Simulation summary

At the DFT-r2SCAN level, defect chalcopyrite MgGa2Se4 shows an electronic permittivity by r2SCAN of 5.91.
At the r2SCAN+rVV10 level, ReTcSe2S2 [P-1, triclinic] (temperature: 300) shows a lattice thermal conductivity along c at 300 K by the Boltzmann equation in r2SCAN of 5.01 W/(m K).
According to DFT-r2SCAN, RhIrAs [F-43m, cubic] has a shear modulus of 87 GPa and a Young's modulus of 232 GPa.
According to DFT-r2SCAN, a (21-31)-oriented ScTa3O6 surface [R-3, rhombohedral] has a work function of 4.03 eV.
According to HSE06 with spin-orbit coupling where it matters, at 300 K, YInS2 [R-3m, rhombohedral] has a density-of-states mass of the electrons in HSE06 of 2.00 mₑ.
At the DFT-r2SCAN level, Y2Sc4O9 [P63cm, hexagonal] shows an energy of formation of -3.81 eV/atom.
According to r2SCAN+U, Cu2MgO3 [Pmmn, orthorhombic] has a largest atomic moment of 0.63 μB, a magnetisation of 0.00 T and a lead of parallel spins over the best other order of -85 meV per magnetic atom. Experiment gives Cu2MgO3 (Pmmn) an ordered moment of 0.32 μB (for Cu, very low temperature).
According to r2SCAN+D4, Hf4C2NCl2 [P-3m1, trigonal] has a density of 10.03 g/cm³, an energy above competing phases of 40 meV/atom and a states at Fermi level of 0.27 per eV per atom.
At the DFT-r2SCAN level, a (100)-oriented V7Fe9Sb8 surface [F-43m, cubic] shows a surface energy of 1.46 J/m2.
At the DFT-PBEsol level, the (110) surface of HfPd2Ag3 [P4/mmm] shows a work function of 4.55 eV.
At the DFT-PBEsol level, Hf4O [P-3m1, trigonal] shows an energy of formation of -1.01 eV/atom.
At the DFT-r2SCAN level, the (01-15) surface of SnBi2Sb2 [P-3m1] shows a surface energy of 0.32 J/m2.
At the DFT-r2SCAN level, CoAs2 [P21/c] shows a net moment of 0.00 μB/atom.
According to DFT-r2SCAN, Li3Y13O10N6 [R3m] has a density of 5.31 g/cm³, an energy above competing phases of 88 meV/atom, a cohesive energy of 6.29 eV/atom and a states at Fermi level of 0.12 per eV per atom.
According to G0W0 with spin-orbit coupling, AcSeS [Pnma, orthorhombic] has a calculated band gap of 1.05 eV.
According to DFT-r2SCAN, Ir3Ge7 [Im-3m] has a shear modulus of 100 GPa and a Young's modulus of 249 GPa.
According to DFT-r2SCAN, ZnNi2O3 [P-3m1, trigonal] has a bulk modulus of 209 GPa.
At the r2SCAN, from the Fermi surface level, 3R-TaS2 [R3m, rhombohedral] shows a mean plasma frequency in r2SCAN of 2.99 eV. Experimentally, TaS2 (P63/mmc) has a plasma energy of 2.98 eV (single crystal, in the basal plane, in-plane reflectivity).
At the PBEsol, for the best-conducting or the mean polarisation level, Sr2LaBiAlO4 [P4/nmm, tetragonal] (wavelength: 633, thickness: 10) shows an energy of the lowest plasmon for the best-conducting or the mean polarisation of 1.86 eV.
At the DFT-HSE06 level, rhombohedral K2Sn2O3 shows a calculated band gap of 1.64 eV.
According to DFT-r2SCAN, rutile SnO2 [P42/mnm, tetragonal] (remark: without LO-TO splitting) has a top optical phonon of 764 cm-1. As measured, SnO2 (P42/mnm) has a highest zone-centre phonon of 782 cm⁻¹ (rutile, single crystal, B2g).
At the DFT-r2SCAN level, the (001) surface of CaNi5O10 [C2/m] shows an ionization energy of 3.59 eV.
At the r2SCAN+rVV10, from the Fermi surface level, CdIn [P4/nmm, tetragonal] shows a mean plasma frequency of 8.97 eV.
According to DFT (LDA), Li5Si2B12 [P21/m, monoclinic] has a reflectance at 58.4 nm by TDDFT of 9.2 %, a reflectance at 30.4 nm by TDDFT of 0.34 %, a depth of absorption at 58.4 nm by TDDFT of 20.3 nm and a depth of absorption at 30.4 nm by TDDFT of 89.5 nm.
At the r2SCAN+rVV10 level, a (010)-oriented PtGeSe surface [Pca21, orthorhombic] shows an ionization energy of 5.64 eV.
At the HSE06+D3 level, PTeI [R3m, rhombohedral] shows a calculated band gap of 0.90 eV.
At the r2SCAN+rVV10 level, KAl(CN2)2 [Pnma, orthorhombic] shows an energy of formation of -0.63 eV/atom.
At the r2SCAN+rVV10 level, GaGe2Bi [I-42d, tetragonal] shows a bulk modulus of 55 GPa.
According to AMSET in r2SCAN with spin-orbit coupling, Lu4C3 [I-43d, cubic] (temperature: 300, carriers: electrons, doping: 19) has a mobility of electrons at 300 K by AMSET of 128 cm²/(V s), a Seebeck coefficient with 10¹⁹ electrons per cm³ at 300 K by AMSET of -221 μV/K and a peak power factor with electrons at 300 K by AMSET of 22.5 μW/(cm K²).
According to r2SCAN+U, a (01-18) slab of Ni4O3(O2) [R-3m, rhombohedral] has a surface energy of 1.08 J/m2.
According to DFT-PBEsol, K7GeO4(PO4) [P21, monoclinic] (compare: mixture) has a volume in PBEsol of 17.68 Å³ per atom and a formation energy in PBEsol of -1.937 eV per atom.
At the DFT-HSE06 level, GaSiSe [P-3m1, trigonal] shows a calculated least direct gap of 1.66 eV.